Compound	Space group	Case	Functional	Static k value	experiment
rhombohedral SbI3	R-3	-	PBE+D3(BJ)	16.2	static permittivity = 9.1 (at 3.75e8 Hz)
cubic perovskite KZnF3	Pm-3m	-1.6% uniaxial strain along [001]	PBE	10.5	unstrained KZnF3 (Pm-3m): static permittivity = 8.6 (single crystal, infrared reflectivity at room temperature)